First-principles data

1. Sr₂LaRuO₆ (space group R-3): DFT-HSE06 (remark: not the ground state) cell volume per atom 15 Å3/atom
2. Nb$_{3}$Ga$_{2}$ intermetallic (space group P4/mbm): MACE-MPA-0 (machine-learned potential) cell volume per atom 17 Å3/atom; vs lab value: volume = 16.77 Å³/atom (diffraction)